Simulation summary

Sc₂InGaO₆ [R3], -3.6% biaxial strain in the (0001) plane / PBEsol / volume 11.0 Å³/atom
AlB₅N₃P₃ [Amm2], at 6 GPa / PBE+D3(BJ) / volume 10.7 Å³/atom
Ti2Ta2Si3Ge [Pmm2] / PBE / volume 15.6 Å³/atom
AgIn [P3̄m1], +3% biaxial strain in the (0001) plane / PBEsol / volume 21.2 Å³/atom
Ga₄Al₃As₇ [Cm], -1.2% biaxial strain in the (100) plane / GFN1-xTB (tight binding) / volume 22.6 Å³/atom
Pb₂F₂ClBr [P4mm] / PET-MAD-S 1.6 (machine-learned potential) / volume 21.6 Å³/atom
W3Mo [Cmmm] / PW91 / volume 16.1 Å³/atom
Ga₃NO₃ [R3̄m], +2% uniaxial strain along [11-20] / CHGNet 0.3.0 (machine-learned potential) / volume 10.7 Å³/atom
Pb₄SSe₂Te [Cm], -1.5% biaxial strain in the (100) plane / MACE-MPA-0 (machine-learned potential) / volume 30.3 Å³/atom
TiTaN [Cmmm] / PW91 / volume 13.1 Å³/atom
B3 AlP, +2.4% uniaxial strain along [110] / LDA / volume 20.3 Å³/atom
wurtzite InSb / LDA / volume 33.7 Å³/atom [experiment: InSb (F-43m): volume = 33.98 Å³/atom (diffraction)]
Zn₄CBr₄ [I4/mmm] / PBE / volume 18.8 Å³/atom
CdHgZnTe3 [Imm2], -3% biaxial strain in the (001) plane / PBEsol / volume 31.2 Å³/atom
InCuO [Pma2], at 6 GPa / PBE / volume 15.4 Å³/atom
2H-GaP / PBEsol / volume 20.1 Å³/atom [experiment: GaP (F-43m): volume = 20.24 Å³/atom (diffraction)]
ferrite (Fe), started as Fmmm / PET-OMat-S (machine-learned potential) / volume 11.4 Å³/atom [experiment: volume = 11.73 Å³/atom (diffraction)]
B2 CoAl / revTPSS / volume 11.2 Å³/atom
hcp Cu / vdW-DF / volume 12.7 Å³/atom [experiment: Cu (Fm-3m): volume = 11.81 Å³/atom (diffraction)]
V₃Al₂N [P4₁32], +3% biaxial strain in the (001) plane / r2SCAN / volume 12.4 Å³/atom
CdScGaC2 [P-4m2] / r2SCAN / volume 15.8 Å³/atom
NaInBr₄ [P3m1], -1.5% uniaxial strain along [11-20] / PBE+D3(BJ) / volume 27.5 Å³/atom [experiment: unstrained NaInBr4 (P212121): volume = 32.80 Å³/atom (diffraction)]
TiSn₃O₈ [I4̄2m] / PBE / volume 11.7 Å³/atom
monoclinic HfO2 [P21/c], -3% uniaxial strain along [001] / PET-MAD-S 1.6 (machine-learned potential) / volume 11.4 Å³/atom [experiment: unstrained HfO2 (P21/c): volume = 11.53 Å³/atom (diffraction)]
NbP [I4₁md] / PET-MAD-S 1.6+D3(BJ) (machine-learned potential) / volume 15.7 Å³/atom
NbTi₃Si₂Ge₂ [Pmm2], -0.8% biaxial strain in the (001) plane / PBEsol / volume 15.3 Å³/atom
Hf3InN4 [Pm-3m] / r2SCAN / volume 11.9 Å³/atom
SrAl₂TiO₆ [R32] / vdW-DF / volume 10.8 Å³/atom
TiMoSi2 [Pmm2], +1.5% biaxial strain in the (001) plane / LDA / volume 14.2 Å³/atom
PtAl3 [R-3m] / EAM (force field) (remark: doubtful: it relaxed to a cell whose proportions differ from the given one's by over 8%) / volume 15.7 Å³/atom
Al₂Cu [P3̄m1] / LDA / volume 13.9 Å³/atom [experiment: Al2Cu (I4/mcm): volume = 14.96 Å³/atom (diffraction)]
ScNbO₄ [P4̄m2], at 20 GPa / LAK / volume 10.1 Å³/atom